PBE0@PBE gives HfSnS2Se2 (P3m1) (at 4 GPa) a calculated minimum direct band gap of 2.723 eV. GW (G0W0 from PBE) gives InGaAlP3 (P3m1) a calculated minimum direct band gap of 1.786 eV. optB88-vdW gives BeAu4O6 (R-3m, #166) a calculated minimum direct band gap of 0.373 eV. DFT-r2SCAN gives MoSeTe (R3m) (-2.4% biaxial strain in the (0001) plane) a calculated minimum direct band gap of 1.458 eV. GLLB-SC predicts that MgZnSSe (Pmm2, #25) (ε_[001] = -1%, uniaxial) has a calculated minimum direct band gap of 3.605 eV. PBEsol0 gives Li2SnMoO6 (R-3, #148) a calculated minimum direct band gap of 4.805 eV. DFT-r2SCAN gives ZrTi3O8 (P-4m2, #115) (biaxially strained by -3.6% in the (110) plane, cell otherwise fixed) a calculated minimum direct band gap of 2.717 eV. PBE+D3(BJ) gives MgZn2O3 (Cmc21, #36) (biaxial ε∥ = -1.5%, (001) plane) a calculated minimum direct band gap of 1.505 eV. As measured, MgZn2O3 (alloy, P63mc) has a band gap of 3.99 eV (film, optical transmission). DFT-PBEsol gives LuGaAl2O6 (R3, #146) a calculated minimum direct band gap of 4.012 eV. HSE06@PBE gives Mg4ZrSiO8 (C2/m, #12) a calculated minimum direct band gap of 5.033 eV. GW (G0W0 from PBEsol) predicts that 2H-SiC (P63mc) has a calculated minimum direct band gap of 4.953 eV. In the lab, SiC (cubic, F-43m) shows a smallest direct gap of 6.0 eV (300 K). GW (G0W0 from PBE) gives CuGaW2O8 (P2, #3) ([001], [010] shear strain component = +2.25%) a calculated minimum direct band gap of 0.900 eV. PBE+D3(BJ) predicts that Al4TeSeS2 (P3m1, #156) has a calculated minimum direct band gap of 1.072 eV. DFT (LDA) predicts that SnSi3Ge4 (Cm, #8) (biaxial ε∥ = +0.8%, (001) plane) has a calculated minimum direct band gap of 0.183 eV. PBE0@PBE gives Ga4SeS3 (P3m1, #156) (biaxial ε∥ = -1.6%, (0001) plane) a calculated minimum direct band gap of 3.381 eV. PBE0@PBE gives Sn2S3Se (P3m1, #156) (biaxial ε∥ = +1%, (0001) plane) a calculated minimum direct band gap of 2.476 eV. DFT (LDA) predicts that PbBr2 (P63mc, #186) has a calculated minimum direct band gap of 2.360 eV. As measured, PbBr2 (Pnma) has an optical gap of 3.93 eV (8 K, two-photon excitation spectroscopy). DFT-PBEsol gives Na5InSe2S2 (P21, #4) ([001] axis strained by +1%, remaining dimensions unchanged) a calculated minimum direct band gap of 1.665 eV. GW (G0W0 from LDA) gives rock-salt LiCl (Fm-3m, #225) a calculated minimum direct band gap of 8.959 eV. Experimentally, it has a band gap of 9.4 eV (rock salt, mostly low-temperature values). PBEsol+D3(BJ) gives Na2SrPbS4 (I-42m) (on the lattice of Na2SrGeS4) a calculated minimum direct band gap of 1.782 eV. HSE06@PBE predicts that PbCdO2 (P4mm) (on the lattice of PbZnO2) has a calculated minimum direct band gap of 2.561 eV. HSE06@PBE predicts that LiBiO3 (R-3c) (on the lattice of LiNbO3) has a calculated minimum direct band gap of 2.552 eV. Experimentally, unstrained LiBiO3 (Pccn) has an optical gap of 1.7 eV (diffuse reflectance). PBE+D3(BJ) predicts that willemite-II Si3N4 has a calculated minimum direct band gap of 4.262 eV. Measurements on Si3N4 (γ, spinel, Fd-3m) find a band gap of 5.05 eV (direct). DFT-r2SCAN gives double perovskite Ba2AgO6I (at 6 GPa) (remark: doubtful: the gap is so narrow that the bands may be crossed or inverted) a calculated minimum direct band gap of 0.111 eV.